{"compound": "InAsO4", "space_group": "I41/amd", "system": "neutral O vacancy, 36-atom cell", "method": "mTASK", "remark": "doubtful", "calculated largest energy gap near the Fermi level [eV]": 2.744, "calculated E_LUMO − E_HOMO [eV]": 2.744}
{"compound": "monoclinic BiCdS2Cl", "space_group": "C2/m", "system": "Cl_{i}[0] defect, calculated in a cell of 30 atoms", "method": "r2SCAN+D3(BJ)", "calculated largest energy gap near the Fermi level [eV]": 1.492, "calculated E_LUMO − E_HOMO [eV]": 0.000}
{"compound": "CaGa2As2O7", "space_group": "R32", "system": "neutral O vacancy (2-fold site), 36-atom cell", "method": "BEEF-vdW", "calculated largest energy gap near the Fermi level [eV]": 3.989, "calculated E_LUMO − E_HOMO [eV]": 3.989}
{"compound": "trigonal Zr2Hf3S9Se", "space_group": "P3m1", "system": "Se_{i}[0] defect, calculated in a cell of 45 atoms", "method": "r2SCAN0", "calculated largest energy gap near the Fermi level [eV]": 1.811, "calculated E_LUMO − E_HOMO [eV]": 1.811}
{"compound": "tetragonal Ga3As2Sb", "space_group": "P-4m2", "system": "As_{Sb}[0] defect, calculated in a cell of 24 atoms", "method": "hybrid DFT (HSE06)", "calculated largest energy gap near the Fermi level [eV]": 0.769, "calculated E_LUMO − E_HOMO [eV]": 0.769}
{"compound": "monoclinic Sn2Hf2Ge4SO15", "space_group": "Cm", "system": "dopants close together", "method": "mBEEF", "remark": "doubtful: the cells may differ in a second way, such as a distortion that only some of them made, so their differences needn't come from the stated change", "calculated largest energy gap near the Fermi level [eV]": 1.562, "calculated E_LUMO − E_HOMO [eV]": 1.562}
{"compound": "orthorhombic Al3As2Sb", "space_group": "Pmn21", "system": "Zn_{Al} defect (next to 4 As), 2.78% Zn doping", "method": "optB88-vdW", "calculated largest energy gap near the Fermi level [eV]": 0.868, "calculated E_LUMO − E_HOMO [eV]": 0.000}
{"compound": "Rb2LiAlH6", "space_group": "Fm-3m", "system": "K substituting for Rb, 1 in 8", "method": "SCAN", "calculated largest energy gap near the Fermi level [eV]": 2.830, "calculated E_LUMO − E_HOMO [eV]": 2.830}
{"compound": "hexagonal MgCN2 (magnesium carbodiimide)", "space_group": "P63/mmc", "method": "DD-RSH-CAM", "calculated largest energy gap near the Fermi level [eV]": 6.665, "calculated E_LUMO − E_HOMO [eV]": 6.665}
{"compound": "CdAl2S3Se", "space_group": "P1", "system": "neutral S-on-Se antisite, 35-atom cell", "method": "DSH", "calculated largest energy gap near the Fermi level [eV]": 4.249, "calculated E_LUMO − E_HOMO [eV]": 4.249}
{"compound": "monoclinic CaAl2O4 (calcium monoaluminate)", "space_group": "P21/m", "system": "Pb_{Ca} defect, 1 in every 4 substituted", "method": "PBEsol+D3(BJ)", "calculated largest energy gap near the Fermi level [eV]": 3.941, "calculated E_LUMO − E_HOMO [eV]": 3.941}
{"compound": "monoclinic Zn5Cd3S5Se3", "space_group": "Pm", "system": "Bi_{Zn} defect (site 3 of 5), 1 in every 10 substituted", "method": "PBE0-1/3", "remark": "doubtful", "calculated largest energy gap near the Fermi level [eV]": 1.770}
{"compound": "AgTl2AsSe4", "space_group": "P1", "system": "neutral As-on-Tl antisite (next to 1 Ag, 1 As, 6 Se and 2 Tl), 32-atom cell", "method": "HSE12s", "calculated largest energy gap near the Fermi level [eV]": 1.109, "calculated E_LUMO − E_HOMO [eV]": 1.109}
{"compound": "monoclinic NaAlF4 (sodium aluminum tetrafluoride)", "space_group": "P21/m", "system": "Ga_{Al} defect, 1 in every 4 substituted", "method": "SCAN0", "calculated largest energy gap near the Fermi level [eV]": 9.560, "calculated E_LUMO − E_HOMO [eV]": 9.560}
{"compound": "TlGeSbBr6", "space_group": "P312", "system": "neutral H interstitial, 27-atom cell", "method": "evGW@r2SCAN", "calculated largest energy gap near the Fermi level [eV]": 3.578, "calculated E_LUMO − E_HOMO [eV]": 3.578}
{"compound": "cubic TiZrBa2O6", "space_group": "Fm-3m", "system": "Ti_{i}[0] defect, calculated in a cell of 40 atoms", "method": "DFT (r2SCAN)", "remark": "doubtful: the moment doesn't fit the electron count, so bands are partly filled on this k-mesh", "calculated largest energy gap near the Fermi level [eV]": 2.243, "calculated E_LUMO − E_HOMO [eV]": 0.000, "experiment": "undoped TiZrBa2O6 (alloy, Pm-3m): band gap 3.3 eV (diffuse reflectance)"}
{"compound": "InGa2AlAs4", "space_group": "I-42m", "system": "neutral Li interstitial, 32-atom cell", "method": "DFT (r2SCAN)", "calculated largest energy gap near the Fermi level [eV]": 1.012, "calculated E_LUMO − E_HOMO [eV]": 0.000}
{"compound": "trigonal Al3Ga2InP6", "space_group": "P3m1", "method": "vdW-DF3-opt2", "calculated largest energy gap near the Fermi level [eV]": 1.047, "calculated E_LUMO − E_HOMO [eV]": 1.047}
{"compound": "trigonal Zn8SSe7", "space_group": "P3m1", "system": "V_{Zn}[0] defect (site 8 of 8), calculated in a cell of 48 atoms", "method": "hybrid DFT (HSE06)", "remark": "doubtful: the run may have ended in a false, metastable or unconverged electronic or spin state", "calculated largest energy gap near the Fermi level [eV]": 2.167, "calculated E_LUMO − E_HOMO [eV]": 0.000}
{"compound": "ZnWO4", "space_group": "P2/c", "system": "Fe substituting for Zn, 1 in 4", "method": "hybrid DFT (HSE06)", "calculated largest energy gap near the Fermi level [eV]": 2.259, "calculated E_LUMO − E_HOMO [eV]": 2.259, "total magnetization of the cell [μ_B]": 4, "largest local magnetic moment (spin contribution) [μ_B]": 3.599}
{"compound": "Pb5S4Se", "space_group": "I4/m", "system": "Br substituting for Se, 1 in 4", "method": "DFT (r2SCAN)", "calculated largest energy gap near the Fermi level [eV]": 0.694, "calculated E_LUMO − E_HOMO [eV]": 0.000}
{"compound": "monoclinic Sn2K2S5", "space_group": "C2/c", "system": "As_{S} defect (site 1 of 3), 1 in every 20 substituted", "method": "HSE03", "remark": "doubtful", "calculated largest energy gap near the Fermi level [eV]": 1.283, "experiment": "undoped Sn2K2S5 (monoclinic, C2/c): band gap 2.36 eV"}
{"compound": "FePO4", "space_group": "P-1", "method": "PBE0", "calculated largest energy gap near the Fermi level [eV]": 4.896, "calculated E_LUMO − E_HOMO [eV]": 4.896, "largest local magnetic moment (spin contribution) [μ_B]": 4.099, "experiment": "FePO4 (Pnma): ordered moment 4.15 μB (for Fe, at 2 K, by neutron diffraction, on a powder)"}
{"compound": "orthorhombic AlGaNP", "space_group": "Pmn21", "system": "Mn_{Al} defect, 12.5% Mn doping", "method": "HISS", "calculated largest energy gap near the Fermi level [eV]": 0.517, "calculated E_LUMO − E_HOMO [eV]": 0.517, "total magnetization of the cell [μ_B]": 4, "largest local magnetic moment (spin contribution) [μ_B]": 3.869}